First-principles data

When MgZrN2 in I41/amd is calculated with MS-PBEl, the volume per atom is 11.5 Å^3/atom. When TaTiMo2 in #65 is calculated with HISS, the volume per atom is 16.2 Å^3/atom. We ran HISS on SrTaN2 in #166 and found that its volume per atom is 12.9 Å^3/atom. When ZrTiPt in I4mm is calculated with LDA, the volume per atom is 17.0 Å^3/atom. When EuGe2-type barium disilicide (-1.5% equibiaxial strain in (10-10)) is calculated with HSE06, the volume per atom is 24.8 Å^3/atom. Measurements on unstrained BaSi2 (P-3m1) find a volume of 25.20 Å³/atom (diffraction). When Sn4Se3Te in #166 is calculated with PBEsol, the volume per atom is 27.4 Å^3/atom. When Cd2Al2Se5 in #164 is calculated with HSE06+D3, the volume per atom is 24.5 Å^3/atom. When Ta3NbCo2 in #42 is calculated with LDA, the volume per atom is 14.8 Å^3/atom. When CaNbNO2 in P4mm is calculated with rSCAN, the volume per atom is 13.6 Å^3/atom. When HgCd2S2Se in R3m is calculated with HISS+SOC, the volume per atom is 26.2 Å^3/atom. We ran r2SCAN+D3(BJ) on Ta2Mo2S7Se in #156 and found that its volume per atom is 19.0 Å^3/atom. When BaSiN2 in I-42d is calculated with PET-OMat-S (machine-learned potential), the volume per atom is 14.8 Å^3/atom. In experiments on BaSiN2 (Cmce), the volume is 15.09 Å³/atom (150 K, diffraction). We ran PET-OMat-S (machine-learned potential) on MgHgTe2 in #160 and found that its volume per atom is 35.7 Å^3/atom. We ran PBEsol on Ta2Mo2CN in #164 and found that its volume per atom is 12.9 Å^3/atom. We ran r2SCAN on ScYIr4 in #216 and found that its volume per atom is 17.2 Å^3/atom. We ran PBEsol on Cs2GaF5 in #123 and found that its volume per atom is 21.2 Å^3/atom. We ran r2SCAN on Ba2Ca8ZnCd in #139 and found that its volume per atom is 40.3 Å^3/atom. When K2TiWN4 in #82 is calculated with r2SCAN, the volume per atom is 17.4 Å^3/atom. When TiTaRe2 in #47 is calculated with r2SCAN+SOC, the volume per atom is 15.6 Å^3/atom. When Be2AgGaSe4 in #121 is calculated with PBEsol, the volume per atom is 20.3 Å^3/atom. We ran PET-MAD-S 1.6 (machine-learned potential) on Mg8SeSTe6 in #6 and found that its volume per atom is 31.2 Å^3/atom. We ran MS0 on Ti3O in #167 and found that its volume per atom is 13.7 Å^3/atom. When Ti3O (P-31c) is measured, the volume is 13.72 Å³/atom (diffraction). When YLuV2Se8 in #82 (-0.75% equibiaxial strain in (001)) is calculated with BLYP, the volume per atom is 26.6 Å^3/atom. When Sn3Ge3Pb4 in #160 is calculated with PET-OMat-S (machine-learned potential), the volume per atom is 35.3 Å^3/atom.